{"compound": "NiSi", "system": "(001) film, about 11 Å thick", "method": "LDA", "electron work function [eV]": 4.65}
{"compound": "YMnAs2", "space_group": "P4/nmm", "system": "(100)-oriented surface, film thickness 3.9 Å", "method": "r2SCAN", "remark": "doubtful: it includes the strain energy of another functional's geometry", "specific surface energy [J/m²]": 1.20}
{"compound": "ScGe2SbTe5", "space_group": "P3m1", "method": "rVV10", "unit cell dimension a [Å]": 4.283, "cell parameter along the c axis [Å]": 17.29}
{"compound": "AlIn5P5As", "space_group": "P1", "method": "PBE+D3(BJ)", "remark": "doubtful: it includes the strain energy of another functional's geometry", "In6P5As–Al6P5As mixing energy (R3 endmembers as reference) [meV atom⁻¹]": 3.507}
{"compound": "Pt", "system": "(110)-oriented surface, film thickness 9.8 Å", "method": "MEAM (force field)", "specific surface energy [J/m²]": 2.19, "measured": "Pt (Fm-3m): mean surface energy = 2.28 J/m² (polycrystal)"}
{"compound": "ilmenite ZnSnO3", "method": "HSE06@PBE", "calculated band gap [eV]": 2.97, "measured": "optical gap = 3.7 eV (at an unstated temperature, by optical absorption)"}
{"compound": "AlIn2GaO6", "space_group": "R3", "method": "MACE-MPA-0 (machine-learned potential)", "C44 [GPa]": 73.61, "maximum zone-centre vibrational frequency of the computational cell [1/cm]": 628.9, "In3GaO6–Al3GaO6 mixing energy (R3 endmembers as reference) [meV atom⁻¹]": 48.45, "νH": 0.307, "longitudinal sound velocity vl (polycrystalline) [km/s]": 6.752, "transverse acoustic velocity vT in polycrystalline form [km/s]": 3.561}
{"compound": "Fe3Ru", "space_group": "Pm-3m", "method": "PBEsol", "remark": "doubtful", "DOS within ~0.4 eV of EF [states/eV per atom]": 1.508, "shear modulus (VRH average) [GPa]": 179.3, "Hill Young's modulus EH [GPa]": 453.7, "maximum zone-centre vibrational frequency of the computational cell [1/cm]": 196.4, "enthalpy of mixing ΔH_mix with respect to pure Fm-3m ruthenium and Fm-3m iron [meV atom⁻¹]": 31.60, "νH": 0.265}
{"compound": "TiPtSi", "space_group": "F-43m", "system": "(110)-oriented surface, film thickness 10.4 Å", "method": "HSEsol", "ionisation energy [eV]": 4.52}
{"compound": "β-Sn", "space_group": "I41/amd", "method": "PBE", "mean atomic volume [Å³/atom]": 28.2, "measured": "volume = 27.06 Å³/atom (298 K, diffraction)"}
{"compound": "Hf3N4", "space_group": "Fd-3m", "method": "PBEsol", "calculated band gap [eV]": 0.78, "measured": "Hf3N4 (cubic (c-Hf3N4), I-43d): band gap = 1.8 eV"}
{"compound": "ZrSi2-type HfSi2", "system": "zirconium dopant on a hafnium site (ZrHf), x_Zr = 25%", "method": "LDA", "DOS within ~0.4 eV of EF [states/eV per atom]": 0.247}
{"compound": "ordered VCoSn0.75Si0.25", "space_group": "P-43m", "method": "PBE", "signed birefringence (nε − nω)": 0.000}
{"compound": "ScZrGa2Ge2", "space_group": "C2", "method": "PBEsol", "DOS within ~0.4 eV of EF [states/eV per atom]": 0.415}
{"compound": "TiGeSi", "space_group": "P2/c", "system": "(001)-oriented surface, film thickness 8.6 Å", "method": "MACE-MPA-0 (machine-learned potential)", "specific surface energy [J/m²]": 1.53}
{"compound": "Pb2Sn4Se3Te3", "space_group": "P2/m", "system": "(110) surface, 11.3 Å film", "method": "PBEsol", "calculated Eg (direct) [eV]": 0.216}